ordered NiGe$_{0.5}$Si$_{0.5}$ [P2$_1$, #4], biaxially strained by +1% in the (001) plane
functional: r2SCAN meta-GGA
computed band-gap energy: 0.00 eV

tetragonal CsPb$_2$Cl$_5$ [I4/mcm, #140]
functional: DFT (PBE)
computed band-gap energy: 3.85 eV
experiment: optical gap 4.46 eV (powder, diffuse reflectance onset)